First-principles data

Compound  Space group  System  Method  Remark  Result  expt.
Ti₄C  Pm3̄m  -  WC  -  average volume per atom 14.7 Å3/atom  -
BaAu₂BAs  I4mm  on the lattice of BaIr2BAs  GGA-PBEsol  -  (ρλ)_c 19.07 10⁻¹⁶ Ω m²  -
Sc4As3Se  Pm-3m  -  LDA  -  heat of formation -1.58 eV/atom  -
YAl₂S₃  P3̄m1  -  r²SCAN  -  N(E) within ~0.2 eV of EF 0.322 states/eV per atom; Hill-averaged shear modulus GH 58.40 GPa; VRH-averaged elastic modulus E 142.3 GPa; elastic modulus C11 163.2 GPa; elastic modulus C12 36.98 GPa; elastic modulus C13 53.19 GPa  -
Sb₂Te₃  I4₁md  on the lattice of In2Te3  r²SCAN  -  lowest optical phonon frequency at Γ (imaginary shown as negative) -66.18 cm-1  -
Ni₂CuMg₃  P3̄m1  -  LDA  -  heat of formation -0.11 eV/atom  -
L12 FePt₃  Pm3̄m  +3% uniaxial strain along [110]  AM05  not the ground state  magnetization M 1.08 μ_B/atom  unstrained Fe0.25Pt0.75 (alloy, Fm-3m): saturation moment per atom = 0.94 μB (4.2 K, magnetization)
AuMgCu2  P4/mmm  on the lattice of AuAgCu2  HISS  -  N(E) within ~0.2 eV of EF 0.252 states/eV per atom; average vF 11.79 10⁵ m/s  -
Ni₃Sb  Pm3̄m  -  GW (G₀W₀@PBEsol)  -  computed band-gap energy 0.00 eV  -
2H-CuAlO₂  P6₃/mmc  +1.6% biaxial strain in the (10-10) plane, other dimensions held  GGA-PBEsol  without LO-TO splitting  top zone-centre optical mode 807 cm-1  unstrained CuAlO2 (rhombohedral delafossite, R-3m): highest zone-centre phonon = 767.2 cm⁻¹ (Raman spectroscopy)
MoIr3  P63/mmc  -  LDA (VWN)  -  computed band-gap energy 0.00 eV  -
Sn₂HfSiO₈  Cmmm  on the lattice of Sn2GeSiO8  r2SCAN+rVV10  -  computed band-gap energy 3.84 eV  -
Ti₃Rh₂Ag  P4/mmm  -  vdW-DF2  -  magnetization M 0.16 μ_B/atom  -
Li₄CuNBrCl  Imm2  -1% biaxial strain in the (010) plane  GGA-PBEsol  doubtful  total (electronic + ionic) dielectric constant 9.5  -
YLu₃Zr₂P₆  Amm2  -  r²SCAN  -  maximum first-shell bond length around lutetium 2.773 angstrom  -
CdAlSiN₃  P2₁  +3% biaxial strain in the (100) plane  GGA-PBEsol  -  lowest optical phonon frequency at Γ (imaginary shown as negative) 105.8 cm-1  -